Simulation summary

Experiment gives K2TeO4 (Pnma) a volume of 18.52 Å³/atom (diffraction). r²SCAN predicts that K2TeO4 (dipotassium tellurate) in Pbcn, no. 60 has an average volume per atom of 15.9 Å³/atom.
r2SCANh gives Ag12Hg6SnGe6S23 in P1, no. 1 an average volume per atom of 23.2 Å³/atom.
r²SCAN predicts that the (210) surface of HfIrGe in Pnma has a WF of 4.44 eV.
r²SCAN predicts that K2ZrO2(O2) in Cmcm, no. 63 has an average volume per atom of 16.5 Å³/atom.
r²SCAN gives LaO(NO3) (lanthanum oxynitrate) in P-62c, no. 190 a crystal density of 4.64 g/cc, an E_compound − E_competing phases of 28 meV/atom and a cohesive energy of 5.15 eV per atom.
r2SCAN+U predicts that W(AsO3)(AsO4) in P213, no. 198 has an average volume per atom of 14.4 Å³/atom.
r²SCAN gives a (0001)-oriented surface of LiCr4N5 in R-3m, no. 166 a surface energy σ of 1.04 J/m^2.
r²SCAN gives Ni3Be2 in P4/mmm, no. 123 a formation energy of -0.36 eV per atom.